{"compound": "CsAg2AuTe2", "space_group": "P-1, No. 2", "method": "r2SCAN+rVV10", "formation energy [eV per atom]": -0.4}
{"compound": "HfCo4Ge2", "space_group": "P42/mnm, No. 136", "system": "no spin", "method": "DFT (PBE)", "formation energy [eV per atom]": -0.3}
{"compound": "ordered Mg0.5Zn0.5MnO2", "space_group": "Pm, No. 6", "method": "r2SCAN+U", "density [g/cm³]": 4.36}
{"compound": "ScNi4Sb", "space_group": "F-43m, No. 216", "method": "DFT (r2SCAN)", "density [g/cm³]": 8.29, "cohesive energy [eV/atom]": 4.54, "states at Fermi level [per eV per atom]": 0.991}
{"compound": "Ti2C3", "space_group": "I-43d, No. 220", "method": "DFT (PBE)", "formation energy [eV per atom]": -0.1}
{"compound": "CsGaSnTe4", "space_group": "I222, No. 23", "method": "r2SCAN+rVV10", "net magnetic moment [μB per atom]": 0.0}
{"compound": "Cu2NiTiO4", "space_group": "P2/m, No. 10", "method": "r2SCAN+U", "density [g/cm³]": 5.51, "energy above competing phases [meV/atom]": 11, "expt.": "Cu2NiTiO4 (CuFeO2 type, R-3m): density = 5.48 g/cm³ (X-ray density)"}
{"compound": "Li3MoBr6", "space_group": "P-62m", "method": "r2SCAN+D4", "net magnetic moment [μB per atom]": 0.0}
{"compound": "AuPS4", "space_group": "C2/m, No. 12", "method": "an optimally tuned hybrid (PBE-based, with a spin-orbit correction)", "computed excess of the least direct gap over the band gap, by the optimally tuned hybrid [eV]": 0.29}
{"compound": "ordered Cs0.75Li0.25Pb", "space_group": "Pmmn, No. 59", "method": "DFT (r2SCAN)", "volume [Å³ per atom]": 47}
{"compound": "Er2RhIr", "space_group": "P4/mmm, No. 123", "method": "DFT (r2SCAN)", "formation energy [eV per atom]": -1.0}
{"compound": "NaCuTiF7", "space_group": "C2/c", "method": "a learned potential, which relaxed it where DFT didn't", "volume, as a learned potential alone relaxes it [Å³ per atom]": 14.75, "formation energy, as a learned potential alone relaxes it [eV per atom]": -2.909, "energy above rivals, as a learned potential alone relaxes it [meV per atom]": 42}
{"compound": "RbBe2CN3", "space_group": "Amm2, No. 38", "method": "r2SCAN+rVV10", "net magnetic moment [μB per atom]": 0.0}
{"compound": "Sb2OS2 (antimony oxysulfide)", "space_group": "Pccn, No. 56", "method": "r2SCAN+D4", "density [g/cm³]": 4.34, "energy above competing phases [meV/atom]": 37, "expt.": "Sb2OS2 (kermesite, P-1): density = 4.68 g/cm³"}
{"compound": "Cs6NaSbTe", "space_group": "P-6, No. 174", "method": "DFT (PBE)", "density [g/cm³]": 3.20, "cohesive energy [eV/atom]": 1.66}
{"compound": "TlPd2Te3", "space_group": "R-3m, No. 166", "method": "DFT (r2SCAN)", "formation energy [eV per atom]": -0.4}
{"compound": "CrVO3", "space_group": "R-3", "system": "transition: Néel", "method": "r2SCAN+U fit to orders", "mean-field Néel temperature by the fit to orders [K]": 216, "Curie-Weiss temperature by the fit to orders [K]": -48, "magnon bandwidth by the fit to orders [meV]": 58, "magnon speed by the fit to orders [km/s]": 7.1}
{"compound": "BaY2ThO6", "space_group": "P-3m1", "method": "DFT (r2SCAN)", "formation energy [eV per atom]": -3.7}
{"compound": "Co2RuO4", "space_group": "Imma", "method": "DFT (r2SCAN)", "formation energy [eV per atom]": -1.2}
{"compound": "Ba2SnSb2S6", "space_group": "P-3, No. 147", "method": "DFT (r2SCAN)", "volume [Å³ per atom]": 30}
{"compound": "GeAs4Se", "space_group": "P3m1", "method": "hybrid DFT (HSE06)", "computed band gap [eV]": 0.0}
{"compound": "Li4GeO3(O2)", "space_group": "Pmn21", "method": "DFT (r2SCAN)", "net magnetic moment [μB per atom]": 0.0}
{"compound": "Li3TbBi2", "space_group": "P-3m1", "method": "hybrid DFT (HSE06)", "remark": "4f levels left out", "computed least direct gap [eV]": 1.17}
{"compound": "Y2Si2O7", "space_group": "Pnma", "method": "DFT (r2SCAN)", "volume [Å³ per atom]": 13, "expt.": "Y2Si2O7 (C2/m): volume = 12.92 Å³/atom (280 K, diffraction)"}